C13SbN2H11Br2 (Cm): calculated and measured properties

### Volume
| source | value | notes |
|---|---|---|
| expt. | 12.23 Å³/atom | 120 K, diffraction |
| r²SCAN+rVV10 | 11.96 Å³/atom | calculated |
| r²SCAN | 13.05 Å³/atom | calculated |
| PET-MAD-S 1.6 (machine-learned potential) | 13.19 Å³/atom | calculated |
| GGA-PBEsol | 13.2 Å³/atom | calculated |
| HSE | 14.9 Å³/atom | calculated |
| BEEF-vdW | 13.68 Å³/atom | calculated |